{"compound": "barium mercury selenide (BaHgSe2)", "space_group": "Pmc21, #26", "method": "r2SCANh", "volume per atom [Å^3/atom]": 31.7, "experimental value": "volume = 30.76 Å³/atom (153 K, diffraction)"}
{"compound": "iron arsenide (Fe2As)", "space_group": "P4/nmm, #129", "method": "OFR2", "volume per atom [Å^3/atom]": 13.1, "experimental value": "volume = 13.10 Å³/atom (diffraction)"}
{"compound": "magnesite (CMgO3)", "method": "MS2", "volume per atom [Å^3/atom]": 9.2, "experimental value": "volume = 9.32 Å³/atom (diffraction)"}
{"compound": "thallium mercury telluride (Tl2Hg3Te4)", "space_group": "C2/c, #15", "method": "HSEsol", "volume per atom [Å^3/atom]": 31.8, "experimental value": "volume = 31.42 Å³/atom (293 K, diffraction)"}
{"compound": "CdI2-type GeI2", "method": "r²SCAN", "volume per atom [Å^3/atom]": 37.8, "experimental value": "GeI2 (P-6m2): volume = 32.94 Å³/atom (diffraction)"}
{"compound": "CaBi2 intermetallic", "space_group": "Cmcm, #63", "method": "vdW-DF3-opt2", "volume per atom [Å^3/atom]": 30.4, "experimental value": "volume = 30.82 Å³/atom (diffraction)"}
{"compound": "Er-211 (BaCuEr2O5)", "method": "HSE", "volume per atom [Å^3/atom]": 13.3, "experimental value": "volume = 13.53 Å³/atom (diffraction)"}
{"compound": "CdSb", "space_group": "Pbca", "method": "LAK", "volume per atom [Å^3/atom]": 32.1, "experimental value": "volume = 28.46 Å³/atom (diffraction)"}
{"compound": "Sc3CrO6", "space_group": "R-3", "method": "vdW-DF-cx", "volume per atom [Å^3/atom]": 11.2}
{"compound": "yttrium telluride (YTe3)", "space_group": "Cmcm, #63", "method": "GGA-PBE", "volume per atom [Å^3/atom]": 32.0}
{"compound": "zinc-blende AlAs", "space_group": "F-43m", "method": "optB88-vdW", "volume per atom [Å^3/atom]": 23.3, "experimental value": "volume = 22.67 Å³/atom (diffraction)"}
{"compound": "rock-salt GeTe", "method": "r2SCAN+D3", "volume per atom [Å^3/atom]": 26.2, "experimental value": "volume = 26.81 Å³/atom (diffraction)"}
{"compound": "AgBiP2S6", "space_group": "P-1, #2", "method": "GGA-PBE", "remark": "it relaxed far from the starting structure", "volume per atom [Å^3/atom]": 24.9, "experimental value": "volume = 21.67 Å³/atom (293 K, diffraction)"}
{"compound": "sodium boride (NaB15)", "space_group": "Imma, #74", "method": "vdW-DF2", "volume per atom [Å^3/atom]": 8.1, "experimental value": "volume = 7.92 Å³/atom (diffraction)"}
{"compound": "hcp Sc", "method": "r2SCAN0", "volume per atom [Å^3/atom]": 25.1, "experimental value": "volume = 24.81 Å³/atom (diffraction)"}
{"compound": "β-O3U", "method": "GGA-PBEsol", "volume per atom [Å^3/atom]": 15.2, "experimental value": "O3U (Pm-3m): volume = 17.82 Å³/atom (diffraction)"}
{"compound": "double perovskite Ca3O6W", "method": "B3LYP", "volume per atom [Å^3/atom]": 13.2, "experimental value": "volume = 12.91 Å³/atom (diffraction)"}
{"compound": "ilmenite NiTiO3", "space_group": "R-3", "method": "HSE06+D3", "remark": "D3 may have made this false", "volume per atom [Å^3/atom]": 9.8, "experimental value": "volume = 10.11 Å³/atom (diffraction)"}
{"compound": "yttrium boride (YB6)", "space_group": "Pm-3m, #221", "method": "GGA-PBE", "volume per atom [Å^3/atom]": 9.8}
{"compound": "antifluorite K2S", "method": "BLYP", "volume per atom [Å^3/atom]": 36.1, "experimental value": "volume = 33.65 Å³/atom (diffraction)"}
{"compound": "PrPt intermetallic", "space_group": "Pnma, #62", "method": "vdW-DF3-opt2", "volume per atom [Å^3/atom]": 24.2}
{"compound": "cobalt sulfide (Co3S4)", "space_group": "Fd-3m, #227", "method": "GGA-PBEsol", "volume per atom [Å^3/atom]": 13.7, "experimental value": "volume = 14.91 Å³/atom (diffraction)"}
{"compound": "YAg2 intermetallic", "space_group": "I4/mmm, #139", "method": "MACE-MPA-0 (a learned potential that was trained on PBE), at its own relaxed structure and not DFT's", "volume per atom [Å^3/atom]": 21.8}
{"compound": "hexagonal Br3La", "method": "r²SCAN", "volume per atom [Å^3/atom]": 31.8, "experimental value": "volume = 30.98 Å³/atom (diffraction)"}
{"compound": "C15 Fe2Lu", "method": "PET-OMATPES (a learned potential that was trained on r2SCAN), at its own relaxed structure and not DFT's", "volume per atom [Å^3/atom]": 15.5}
{"compound": "perovskite NaO3Os", "method": "r2SCAN0", "volume per atom [Å^3/atom]": 10.6}
{"compound": "potassium tantalum oxide (KTaO3)", "space_group": "Pm-3m, #221", "method": "AM05", "volume per atom [Å^3/atom]": 12.7, "experimental value": "volume = 12.69 Å³/atom (298 K, diffraction)"}
{"compound": "GdPdBi", "space_group": "F-43m", "method": "r2SCAN+D3", "volume per atom [Å^3/atom]": 24.9}
{"compound": "bixbyite Lu2O3", "method": "rev-vdW-DF2", "volume per atom [Å^3/atom]": 13.9, "experimental value": "volume = 14.04 Å³/atom (diffraction)"}
{"compound": "RhAs3", "space_group": "Im-3", "method": "AM05", "volume per atom [Å^3/atom]": 18.8, "experimental value": "volume = 18.86 Å³/atom (diffraction)"}
{"compound": "rock-salt EuS", "space_group": "Fm-3m, #225", "method": "GGA-PBEsol", "volume per atom [Å^3/atom]": 23.4, "experimental value": "volume = 26.58 Å³/atom (diffraction)"}
{"compound": "cesium mercury tin selenide (Cs2HgSn3Se8)", "space_group": "P212121, #19", "method": "BEEF-vdW", "volume per atom [Å^3/atom]": 38.2, "experimental value": "volume = 33.20 Å³/atom (293 K, diffraction)"}